DFT results

HfNbMn<sub>2</sub> in P4/mmm, tetragonal; DFT (PBEsol); calculated band gap 0.00 eV
Tl<sub>2</sub>NiSnTe<sub>4</sub> in I-42m, tetragonal; PBEsol+DMFT; calculated band gap 0.00 eV
ordered BiOCl<sub>0.5</sub>Br<sub>0.5</sub>, nanosheet, in-plane strain: +2%, biaxial; HSE06 hybrid DFT; calculated band gap 3.31 eV
Cs<sub>2</sub>PdSe<sub>2</sub> in Immm, orthorhombic; HSE06 hybrid DFT; calculated band gap 1.90 eV
C22H18B2 in P21/c; r2SCAN0; calculated band gap 3.67 eV
SrRuFeO6 in P-31c, -4.5% biaxial strain in the (0001) plane; WC (remark: doubtful); calculated band gap 0.20 eV
K<sub>4</sub>SnPb<sub>3</sub>Br<sub>12</sub> in I4/m, tetragonal; TM; calculated band gap 1.76 eV
CoPt<sub>2</sub> in I4/mmm, tetragonal, +2% isotropic strain within the (001) plane; DFT-LDA; calculated band gap 0.00 eV
RhLiZnGa in Pm, monoclinic; HSE06 hybrid DFT; calculated band gap 0.00 eV
La6CoSn2 in P-62m; HSE06 hybrid DFT; calculated band gap 0.00 eV
PtRuNiSi₃ in No. 6; HSE06 hybrid DFT; calculated band gap 0.00 eV
Sr<sub>3</sub>PbSn<sub>2</sub>O<sub>9</sub> in P-3m1, trigonal; HSE06 hybrid DFT; calculated band gap 2.00 eV
NbSn<sub>3</sub>Se<sub>7</sub>Te in P3m1, trigonal; DFT-LDA; calculated band gap 0.00 eV
Ag<sub>4</sub>NpO<sub>5</sub> in I4/m, tetragonal; HSE06 hybrid DFT; calculated band gap 0.00 eV
Pb<sub>5</sub>ZnSe<sub>6</sub> in C2/m, monoclinic, uniaxial strain ε = +1% along [001]; DFT-LDA; calculated band gap 0.49 eV
CaSn<sub>4</sub>Se<sub>5</sub> in R-3m, rhombohedral, shear strain of +3.6% between the [0001] and [11-20] directions; HSEsol; calculated band gap 0.18 eV
CF4 in Cmc21; rMS-RPBEl; calculated band gap 10.42 eV
RuAsSe in P21, +1% biaxial strain in the (001) plane; HSE06 hybrid DFT; calculated band gap 1.78 eV
Y<sub>5</sub>AsSe<sub>4</sub> in Immm, orthorhombic; HSE06 hybrid DFT; calculated band gap 0.00 eV
FeCo<sub>4</sub>Pt in P6/mmm, hexagonal; r2SCAN+rVV10; calculated band gap 0.00 eV
CsNaMgPb in Ama2, orthorhombic, uniaxial strain ε = +0.75% along [001]; HSE06 hybrid DFT; calculated band gap 0.00 eV
Fr<sub>2</sub>Sb<sub>3</sub> in Fmmm, orthorhombic; HSE06 hybrid DFT; calculated band gap 0.57 eV
CTe2 in P41212, at 2 GPa; HISS; calculated band gap 0.56 eV
Cu<sub>3</sub>VSSe<sub>3</sub> in R3m, rhombohedral; optB88-vdW; calculated band gap 0.84 eV
Na<sub>5</sub>CuN<sub>2</sub> in I4/mmm, tetragonal, uniaxially strained by +1% along [001], zero transverse strain; revTPSS; calculated band gap 0.00 eV
XeC<sub>2</sub>O<sub>4</sub>F<sub>2</sub> in C2/m, monoclinic; rVV10; calculated band gap 3.10 eV
C<sub>7</sub>H<sub>8</sub>N<sub>2</sub>O<sub>2</sub> in Cc, monoclinic; AK13; calculated band gap 2.25 eV; vs observed: optical gap 2.49 eV (powder, diffuse reflectance)
C<sub>2</sub>H<sub>3</sub>AgClN in P2<sub>1</sub>/m, monoclinic; r2SCAN+D3(BJ); calculated band gap 3.42 eV
YPd<sub>2</sub>Mg<sub>3</sub> in P6/mmm, hexagonal, lattice parameters set to YNi<sub>2</sub>Mg<sub>3</sub> values; HSE06 hybrid DFT; calculated band gap 0.00 eV
Ge<sub>2</sub>SnSi<sub>3</sub>C<sub>6</sub> in P1, triclinic; HSE06 hybrid DFT; calculated band gap 0.94 eV
Cs₂CeCl₆ in Fm-3m, #225; HSE06 hybrid DFT; calculated band gap 3.53 eV
La<sub>2</sub>MnIr<sub>4</sub>As<sub>3</sub> in P-4m2, tetragonal; PBEsol+SOC (remark: not the ground state); calculated band gap 0.00 eV